Simulation summary

1. MoN [P6_3/mmc, No. 194]: WC density of states N(E) averaged over approximately EF ± 0.4 eV 0.426 states/eV per atom
2. TiPd2Zn [P4/mmm], (110) surface, 4.6 Å film: GGA-PBEsol calculated band gap Eg 0.0 eV
3. ordered Hf0.5Ti1.5N [Amm2, No. 38]: GGA-PBEsol average volume per atom 13 A^3/atom
4. ZrSiC2 [R3m, No. 160]: r²SCAN ΔHf -0.1 eV atom⁻¹
5. Ga4AlP2As3(11-20) surface [R3m, No. 160], 5.9 Å film: r²SCAN E_vac − E_CBM 4.9 eV
6. Li2GaAlO4 [C2/m], (010) surface, 5.7 Å film: MACE-MPA-0 (machine-learned potential) surface energy σ 1.5 J/m²
7. Hf3Fe3PbGe2 [P-62m, No. 189]: GGA-PBE (remark: doubtful: it includes the strain energy of another functional's geometry) E_mix (ref. HfFeGe and HfFePb, both P-62m) 25.93 meV atom⁻¹
8. Sn4GeSeTe4 [R3m, No. 160]: r²SCAN ΔHf -0.2 eV atom⁻¹
9. Mg3Zn2O5 [C2/m], (100) surface, 8.7 Å film: SevenNet-0 (machine-learned potential) surface energy σ 2.3 J/m²
10. antimonselite (Sb2Se3), freestanding sheet, 2 layers: TPSS E_vac − E_VBM 5.1 eV [expt.: Sb2Se3 (orthorhombic, Pbnm setting, Pnma): ionisation energy = 5.13 eV ((100) face, XPS valence band edge and secondary electron cut-off)]
11. InGa5P3As3 [P31m, No. 157]: r²SCAN ΔHf -0.4 eV atom⁻¹
12. HfNbAl6(0 1 0) surface [C2/m, No. 12], 7.8 Å film: GGA-PBE surface energy σ 1.9 J/m²